Simulation summary

Formula; Theory; Remark; Highest optical phonon frequency at Γ [cm^-1]; measured
hexagonal cadmium(II) selenide; LAK; without LO-TO splitting; 180; -
B1 rubidium fluoride; vdW-DF2; without LO-TO splitting; 159; highest zone-centre phonon 156 cm⁻¹ (far-infrared reflection)